DFT results

formula & method & cell volume per atom [Å³ per atom] & measured \\
\hline
zinc blende boron phosphide & DFT-HSE06 & 11.5 & volume = 11.77 Å³/atom (diffraction) \\